With r²SCAN, we obtain for Cu5ZnAl4 (space group P4/mmm, tetragonal) a distance between the nearest copper and aluminum atoms of 2.53 Å and a distance between the nearest copper and zinc atoms of 2.54 Å.

With r2SCAN+U, we obtain for MgGe4V8O16F8 (space group P1, triclinic) a net spin moment of 0.0 Bohr magnetons per atom.

With r2SCAN+U, we obtain for Zr2MoO6 (space group P-1) an elastic stiffness constant C45 of -3.3 GPa, an elastic stiffness constant C46 of -0.3 GPa and an elastic stiffness constant C56 of -9.9 GPa.

Calculations on La4Au2In5 (space group P2/m) with r²SCAN yield an ε′(633 nm) of -6.9 and an ε2 at 633 nm of 18.

With r²SCAN, we obtain for CaScAg4 (space group Cmmm, orthorhombic) a Bader volume averaged over Ca sites of 12.8 Å3, a Bader volume averaged over Sc sites of 12.4 Å3 and a Bader volume averaged over Ag sites of 23.7 Å3.

Calculations on Ca2Pt2As (space group Immm, orthorhombic) with r²SCAN yield a distance between the nearest platinum and arsenic atoms of 2.61 Å and a distance between the nearest calcium and platinum atoms of 2.99 Å.

Calculations on TiCu4In (space group F-43m, cubic) with r²SCAN yield a d ln μ/d ln V of the magnetic moment μ of 2.14 and a bulk modulus (K) of 136 GPa.

With r²SCAN, we obtain for TaRu3 (space group R-3m, rhombohedral) a volume-normalized absorption cross section of a small nanosphere in water (400–700 nm) of 8.6 μm²/μm³ and a volume-normalized absorption cross section of a small nanosphere in water (700–1350 nm) of 2.9 μm²/μm³.

With r²SCAN, we obtain for Sc2Ti2CSb2 (space group I4/mmm) a Sc 3d electron count per atom (filled states) of 2.0, an occupied Sc 3d band centre relative to EF of -2.31 eV, a Ti 3d electron count per atom (filled states) of 2.9, an occupied Ti 3d band centre relative to EF of -2.32 eV, a C 2p electron count per atom (filled states) of 3.4 and an occupied C 2p band centre relative to EF of -3.65 eV.

With r2SCAN+U, we obtain for NaNi2(SeO4)2(OH)·H2O (space group Cm, monoclinic) an electron effective mass m* of 0.61 m_e.

With r²SCAN, we obtain for TiWCr2 (space group Fm-3m, cubic) a N(EF) including spin-orbit coupling of 0.86 per eV per atom and an E_coh (SOC) of 4.70 eV/atom.

With r²SCAN, we obtain for PtAg2 (space group P-3m1, trigonal) a Bader volume averaged over Pt sites of 17.6 Å3 and a Bader volume averaged over Ag sites of 15.7 Å3.

Calculations on Zr2Ni3Zn (space group P63/mmc) with r²SCAN yield a ρλ figure of merit along the worst transport axis of 13.5 ×10⁻¹⁶ Ω m².

Calculations on cobalt monoboride (space group Pnma, orthorhombic) with r²SCAN yield an average QTAIM charge of Co of 0.23 e and an average QTAIM charge of B of -0.23 e.

Calculations on La6InSb (space group P4/mmm, tetragonal) with r²SCAN yield a magnitude of e²qQ/h at the Sb site of 20.1 MHz and a highest Sb NQR frequency of 6.02 MHz.

With r2SCAN+U, we obtain for Sr2NiTeO6 (space group P21/c, monoclinic) a hole effective mass perpendicular to the ab plane of 1.3 m_e, a hole eff. mass (b direction) of 2.1 m_e and a hole effective mass along the a axis of 2.4 m_e.

With r²SCAN, we obtain for HoFe2Si2 (space group I4/mmm, tetragonal) an E_f of -0.6 eV/atom.

With r2SCAN+rVV10, we obtain for germanium monosulfide (space group P4/nmm, tetragonal) a hole effective mass in the ab plane of 0.094 m_e and a hole effective mass along the c axis of 0.88 m_e. As measured, GeS (orthorhombic layered, Pnma) has a hole mass of 1.59 m_e (along b, 77 K, ARPES) and a hole mass of 2.44 m_e (along c, 77 K, ARPES).

Calculations on K2BaSbF (space group P4/mmm, tetragonal) with r2SCAN+rVV10 yield a ΔE(VB1–VB2) of 0.00 eV.

Calculations on Ru2VGe (space group Fm-3m, cubic) with r²SCAN yield an interband part of Im ε(ω) at a photon energy of 0.5 eV of 14, an interband part of Im ε(ω) at a photon energy of 0.75 eV of 11, an interband part of Im ε(ω) at a photon energy of 1 eV of 9.4, an interband part of Im ε(ω) at a photon energy of 1.25 eV of 9.8, an interband part of Im ε(ω) at a photon energy of 1.5 eV of 14 and an interband part of Im ε(ω) at a photon energy of 2 eV of 26.

Calculations on In5Ga2Sn4 (space group P2/m, monoclinic) with r²SCAN yield a volume-normalized absorption cross section of a small nanosphere in water (400–700 nm) of 3.6 μm²/μm³ and a volume-normalized absorption cross section of a small nanosphere in water (700–1350 nm) of 0.96 μm²/μm³.

Calculations on potassium trifluoroargentate(II) (space group Pnma, orthorhombic) with r²SCAN yield a Bader volume averaged over K sites of 19.4 Å3, a Bader volume averaged over Ag sites of 14.9 Å3 and a Bader volume averaged over F sites of 15.4 Å3.

Calculations on Ag2TiTeO6 (space group R3) with HSE06 yield a calculated energy band gap of 2.5 eV.

With r2SCAN+U, we obtain for FeGe(BO3)2 (space group P-1, triclinic) a calculated dE_g^dir/d ln V of -3.02 eV, a d ln μ/d ln V of the magnetic moment μ of 0.01 and a bulk modulus (K) of 170 GPa.